{"compound": "Au3Ag6In2", "space_group": "No. 12", "method": "rVV10", "electronic density of states near the Fermi level (within about 0.4 eV) [states/eV per atom]": 0.280}
{"compound": "Ca2CoCuO4", "space_group": "No. 71", "system": "Immm-ordered, unlike-pair fraction 50%", "method": "BEEF-vdW", "electronic density of states near the Fermi level (within about 0.4 eV) [states/eV per atom]": 0.535, "spin polarisation of the electronic states near the Fermi level [%]": -32.75, "maximum site-projected spin moment [μ_B]": 2.362}
{"compound": "Pt5CoCu4Bi2", "space_group": "No. 8", "method": "LDA", "electronic density of states near the Fermi level (within about 0.4 eV) [states/eV per atom]": 0.649, "spin polarisation of the electronic states near the Fermi level [%]": -37.96, "maximum site-projected spin moment [μ_B]": 1.604}
{"compound": "TaW3S4Te4", "space_group": "No. 6", "method": "optPBE-vdW", "electronic density of states near the Fermi level (within about 0.4 eV) [states/eV per atom]": 0.296}
{"compound": "copper(II) fluoride", "space_group": "No. 205", "method": "BEEF-vdW", "electronic density of states near the Fermi level (within about 0.4 eV) [states/eV per atom]": 0.517, "spin polarisation of the electronic states near the Fermi level [%]": -95.90, "maximum site-projected spin moment [μ_B]": 0.716, "lab value": "CuF2 (monoclinic distorted rutile, P21/c): ordered moment 0.75 μB (for Cu, neutron powder diffraction)"}
{"compound": "URh2Ge2", "space_group": "No. 139", "system": "+2.4% strain along [100], no Poisson relaxation", "method": "PBEsol", "electronic density of states near the Fermi level (within about 0.4 eV) [states/eV per atom]": 1.637, "maximum site-projected spin moment [μ_B]": 2.026, "E(ε) − E(0) [meV atom⁻¹]": 5.945, "σ_uniaxial (tensile > 0) [GPa]": 4.612}
{"compound": "Ba3Ta2CrO9", "space_group": "No. 164", "system": "+2% strain applied along the [0001] axis", "method": "r2SCAN", "electronic density of states near the Fermi level (within about 0.4 eV) [states/eV per atom]": 0.152, "maximum site-projected spin moment [μ_B]": 2.322, "E(ε) − E(0) [meV atom⁻¹]": 4.249, "σ_uniaxial (tensile > 0) [GPa]": 5.094}
{"compound": "CoIn2", "space_group": "No. 180", "system": "at 7.5 GPa", "method": "r2SCAN", "electronic density of states near the Fermi level (within about 0.4 eV) [states/eV per atom]": 0.787, "ΔH relative to Fddd [meV atom⁻¹]": 8.800}
{"compound": "SrAs4O6Br2", "space_group": "I4/mmm", "method": "rVV10", "electronic density of states near the Fermi level (within about 0.4 eV) [states/eV per atom]": 0.133}
{"compound": "V4MoSi3", "space_group": "No. 140", "method": "r2SCAN", "electronic density of states near the Fermi level (within about 0.4 eV) [states/eV per atom]": 0.671}
{"compound": "CoPt2Ni9", "space_group": "No. 164", "system": "(0001)-plane biaxial strain: +1%", "method": "PBEsol", "electronic density of states near the Fermi level (within about 0.4 eV) [states/eV per atom]": 1.450, "spin polarisation of the electronic states near the Fermi level [%]": -59.27, "maximum site-projected spin moment [μ_B]": 1.893, "E(ε) − E(0) [meV atom⁻¹]": 3.264, "mean in-plane stress (negative in compression) [GPa]": 4.502}
{"compound": "TaIr3O8", "space_group": "No. 148", "method": "AM05", "electronic density of states near the Fermi level (within about 0.4 eV) [states/eV per atom]": 0.407}
{"compound": "Cd2Bi2O7", "space_group": "C2/m", "method": "WC", "electronic density of states near the Fermi level (within about 0.4 eV) [states/eV per atom]": 0.305}
{"compound": "BeCu2PbSe4", "space_group": "No. 40", "system": "shear strain of +3% between the [010] and [001] directions", "method": "HSE06", "electronic density of states near the Fermi level (within about 0.4 eV) [states/eV per atom]": 0.196}
{"compound": "BaCaCu8P4", "space_group": "No. 12", "system": "(100)-plane biaxial strain: +1.5%", "method": "HSE06", "electronic density of states near the Fermi level (within about 0.4 eV) [states/eV per atom]": 0.232}
{"compound": "Ti4Cr3C2N5", "space_group": "R3m", "method": "PBEsol", "electronic density of states near the Fermi level (within about 0.4 eV) [states/eV per atom]": 0.558, "spin polarisation of the electronic states near the Fermi level [%]": 28.85, "maximum site-projected spin moment [μ_B]": 2.172}